Calculated properties

We ran MS2 on Ca4Al6WO16 [I-43m] and found that its cell parameter a is 9.364 Å. Experiment gives Ca4Al6WO16 (I-43m) a = 9.29 Å (diffraction).
We ran r²SCANh on Ni3S2 (trinickel disulphide) [R32] and found that its cell parameter a is 5.667 Å and its c lattice constant is 7.007 Å. When it is measured, a = 5.74, c = 7.14 Å (heazlewoodite).
When stibnite diantimony trisulfide is calculated with vdW-DF2, the cell parameter a is 12.108 Å, the b-axis length is 4.009 Å and the c lattice constant is 11.822 Å. As measured, Sb2S3 (Pnma) has a = 11.284, b = 3.822, c = 11.203 Å (diffraction, on the paper's own axes).
When Ti5Ge3 [P6_3/mcm] is calculated with BLYP, the cell parameter a is 7.677 Å and the c lattice constant is 5.297 Å. When it is measured, a = 7.537, c = 5.223 Å (Mn5Si3 type, X-ray diffraction).
We ran vdW-DF2 on RuIn3 [P4_2/mnm] and found that its cell parameter a is 7.313 Å and its c lattice constant is 7.654 Å. When it is measured, a = 6.995, c = 7.236 Å (powder X-ray diffraction).
We ran DFT (PBE) on hexagonal Sc3In and found that its cell parameter a is 6.421 Å and its c lattice constant is 5.218 Å. Experiment gives Sc3In (P63/mmc) a = 6.421, c = 5.183 Å (D0_19).
When Ti3SiC2 [P63/mmc] is calculated with r²SCAN+D4, the cell parameter a is 3.060 Å and the c lattice constant is 17.638 Å. As measured, it has a = 3.068, c = 17.67 Å (Ti3SiC2 type).
We ran OFR2 on inverse Heusler Fe2CoSi [F-43m] and found that its cell parameter a is 5.545 Å. As measured, Fe2CoSi (F-43m) has a = 5.64 Å (polycrystal, 295 K, powder X-ray diffraction).